{"formula": "orthorhombic magnesium cobalt oxide MgCoO2", "sg": "Pmn21", "case": "+2% (010) biaxial strain", "xc": "PBEsol", "highest spin magnetic moment among all atomic sites [Bohr magnetons]": 2.351, "strain energy Es [meV/atom]": 4.160, "average in-plane stress (tensile positive) [GPa]": 2.990}
{"formula": "orthorhombic potassium manganese copper fluoride K4MnCu3F12", "sg": "Cmmm", "xc": "PBE+U", "highest spin magnetic moment among all atomic sites [Bohr magnetons]": 4.520}
{"formula": "monoclinic magnesium nickel vanadium oxide MgNi3V4O12", "sg": "C2/m", "xc": "r2SCAN", "highest spin magnetic moment among all atomic sites [Bohr magnetons]": 1.580}
{"formula": "monoclinic manganese iron titanium oxide Mn3Fe2TiO8", "sg": "C2/m", "xc": "r2SCAN", "highest spin magnetic moment among all atomic sites [Bohr magnetons]": 4.460}
{"formula": "tetragonal sodium thulium oxide NaTmO2", "sg": "I41/amd", "case": "+1.5% (001) biaxial strain", "xc": "PBE", "highest spin magnetic moment among all atomic sites [Bohr magnetons]": 1.818, "strain energy Es [meV/atom]": 4.048, "average in-plane stress (tensile positive) [GPa]": 3.286}
{"formula": "monoclinic NiPS3", "sg": "C2/m", "case": "+2.25% shear, axes [100] and [010]", "xc": "LDA", "highest spin magnetic moment among all atomic sites [Bohr magnetons]": 0.953, "experiment": "unstrained NiPS3 (monoclinic layered honeycomb, C2/m): ordered moment = 1.05 μB (for Ni, quoted from earlier experiment)"}
{"formula": "Co4Ta2O9", "sg": "P-3c1", "xc": "PBE+U", "highest spin magnetic moment among all atomic sites [Bohr magnetons]": 2.730, "experiment": "ordered moment = 2.04 μB (single crystal, for Co, single-crystal neutron diffraction at 15 K)"}
{"formula": "rhombohedral yttrium iron oxide YFeO3", "sg": "R3c", "xc": "SCAN", "highest spin magnetic moment among all atomic sites [Bohr magnetons]": 3.962}